DFT results

Crystal, Space group, Case, Functional, Remark, Result, experiment
tetragonal CeIrAl4Ga2, "P4/mmm, no. 123", +6.75% shear strain between [110] and [001], DFT (PBEsol), -, DOS near E_F (about ±0.2 eV) 0.918 states/eV per atom; strain energy E_s 17.14 meV atom⁻¹; stress in shear 4.498 GPa, -
triclinic C4Cl4S3, "P-1, no. 2", -, HSE06+D3, -, computed band gap E_g 3.24 eV, -
tetragonal CrFe2Ru, "I4/mmm, no. 139", -, vdW-DF, doubtful, DOS near E_F (about ±0.2 eV) 1.041 states/eV per atom; mean carrier speed at the Fermi energy 3.495 10⁵ m/s; spin polarisation of the electronic states near the Fermi level -40.27 %; maximum local spin moment 1.224 Bohr magnetons, -
tetragonal NaAuF4, "P4/mmm, no. 123", -, DFT (PBEsol), -, formation energy per atom -1.35 eV/atom, -
trigonal Mg3Cd3S4Se2, "P3m1, no. 156", -, DFT (PBEsol), -, effective mass of electrons 0.17 m₀, -
Mo4WAl, C2/m, -2% biaxial strain in the (001) plane, hybrid DFT (HSE06), -, atomic volume 15.0 Å3/atom, -
tetragonal TiVO4, "I41md, no. 109", "+2% uniaxial strain along [100], other dimensions held", DFT (PBEsol), -, magnetization M 0.17 μ_B/atom, -
monoclinic Sr2GeO2Se2, "C2/m, no. 12", -, MACE-MPA-0 (machine-learned potential), -, atomic volume 20.6 Å3/atom, -
tetragonal Mg6SnAl, "P4/mmm, no. 123", -, DFT-LDA, -, atomic volume 20.8 Å3/atom, -
cubic Ca2TiSnO6, "Fm-3m, no. 225", -, DFT (r2SCAN), -, computed band gap E_g 3.66 eV, -
rhombohedral Ni2AsI, "R3m, no. 160", at 1.5 GPa, r²SCAN+rVV10, -, a-axis length 3.670 angstrom; c-axis lattice parameter 19.93 angstrom; ρ 6.840 g/cm^3; ⟨d_NN⟩ 2.353 angstrom; minimum first-shell distance around As 2.306 angstrom; maximum distance from As to its first-shell neighbors 2.307 angstrom, -
rhombohedral RbPbCl3, "R-3, no. 148", -, PBEsol+D3, -, computed minimum direct energy gap 3.701 eV, -
cubic In7Te, "Fm-3m, no. 225", +1.6% uniaxial strain along [111], OFR2, "doubtful: the k-mesh, or the interpolation on it, may be too coarse", DOS near E_F (about ±0.2 eV) 0.381 states/eV per atom, -
rhombohedral MgNi4Ga3, "R-3m, no. 166", at 4 GPa, DFT (r2SCAN), -, atomic volume 11.9 Å3/atom, -
cubic Cs2RbSbF6, "Fm-3m, no. 225", -, DFT (r2SCAN), -, median energy of optical excitations 11.85 eV, -
rhombohedral Fe2Co2Pd3, "R3m, no. 160", -, DFT (PBEsol), -, formation energy per atom 0.08 eV/atom, -
cubic TaRuCoGa, "F-43m, no. 216", "+2% biaxial strain in the (111) plane, other dimensions held", HISS, -, magnetization M 0.25 μ_B/atom, -
Y3CoAl3Si2, P-62m, +4.5% shear strain between [0001] and [1-100], WC, -, DOS near E_F (about ±0.2 eV) 0.291 states/eV per atom, -
Au2Cu3, C2/m, -, DFT (r2SCAN), -, atomic volume 14.1 Å3/atom, -
tetragonal RuCo2Ir2ZnGa2, "P4mm, no. 99", -, hybrid DFT (HSE06), -, formation energy per atom -0.31 eV/atom, -
orthorhombic PuGe, "Pnma, no. 62", +1% biaxial strain in the (100) plane, hybrid DFT (HSE06), -, DOS near E_F (about ±0.2 eV) 0.304 states/eV per atom; spin polarisation of the electronic states near the Fermi level 9.89 %; maximum local spin moment 5.016 Bohr magnetons, -
anatase TiO2, "I41/amd, no. 141", +1% biaxial strain in the (001) plane, PET-OMat-S (machine-learned potential), -, atomic volume 11.8 Å3/atom, unstrained TiO2 (I41/amd): volume 12.01 Å³/atom (diffraction)
orthorhombic YPS, "Pnma, no. 62", -, rev-vdW-DF2, -, atomic volume 19.5 Å3/atom, -
tetragonal TaF5, "P4/n, no. 85", -, rev-vdW-DF2, -, atomic volume 13.8 Å3/atom, TaF5 (C2/m): volume 14.23 Å³/atom (diffraction)